Computed values

Crystal	Space group	System	Method	Remark	Result	experiment
GdZnSi(11-20) surface	P-6m2	4.1 Å thick film	PBEsol	-	density of states within about 0.2 eV of the Fermi level 0.987 states/eV per atom; spin polarisation near the Fermi level -23.06 %; largest spin moment on one atom 6.855 μB	-
Ba3GaN3	-	film with its surfaces parallel to the (0001) planes, ≈8-Å-thick layer, indices in the ordered crystal's lattice basis	HSE06	-	ionization energy 3.4 eV	-
Na3Bi	Fm-3m	antimony incorporated on the bismuth sublattice (Sb_Bi), site fraction 1/8	r2SCAN	-	calculated widest gap near the Fermi level 0.355 eV; calculated gap between filled and empty levels 0.355 eV	Na3Bi (monolayer (single triple layer), (001) oriented, P63/mmc): band gap 0.44 eV (monolayer, film, 5 K, scanning tunnelling spectroscopy)
TiMoN	P3m1	neutral nitrogen vacancy defect (Vac_N), 27-atom cell, μi = μi(pure element)	SevenNet-0 (machine-learned potential)	-	defect formation energy 2.7 eV	-
InTe	P6_3/mmc	two-dimensional crystal, thickness of 3 layers	r²SCAN+rVV10	-	cleavage energy 0.2 J/m2	-
Sc2Si3N4O3	P-42_1m	-	r2SCAN	doubtful: it includes the strain energy of another functional's geometry	energy of formation -2.2 eV/atom	-
Hg2Zn3S4Se	Imm2	-	LDA	-	energy of formation -0.6 eV/atom	-
Cd5HgSe3Te3(010) surface	Cm	13.4 Å thick film	r2SCAN	-	ionization energy 5.6 eV	-
SnGeSeTe	R3m	-	PBEsol	-	lattice constant a 4.182 Å; lattice constant c 20.90 Å	-
hcp Rh(0001) surface	P6_3/mmc	4.4 Å thick film	PBEsol	-	density of states within about 0.2 eV of the Fermi level 1.859 states/eV per atom	-
Ta3SeS3	Cm	-	MACE-MPA-0 (machine-learned potential)	-	energy of formation -0.9 eV/atom	-
rhombohedral Bi2Se3	R-3m	sheet, 2 layers	PBE0@PBE	-	electron affinity 4.7 eV	-
W3Mo2Si10	Fmmm	-	MACE-MPA-0 (machine-learned potential)	-	bulk modulus 283 GPa	-
Zn2Al3	C2/m	-	revPBE	-	density of states within about 0.4 eV of the Fermi level 0.341 states/eV per atom	-
Ba3Hf2SnO9	P-3m1	neutral barium vacancy defect (Vac_Ba) (site 2 of 2), 30-atom supercell	PBE	-	net spin moment of the cell 1.993 μB; largest spin moment on one atom 0.224 μB	-
AuCr2GaO4	C2/m	rhodium incorporated on the chromium sublattice (Rh_Cr), 25% Rh-doped, at a (001) biaxial strain of -1% (ordered structure's axes)	PBEsol	not the ground state	density of states within about 0.4 eV of the Fermi level 0.216 states/eV per atom; spin polarisation near the Fermi level 24.77 %; net spin moment of the cell 8.702 μB; largest spin moment on one atom 2.261 μB	-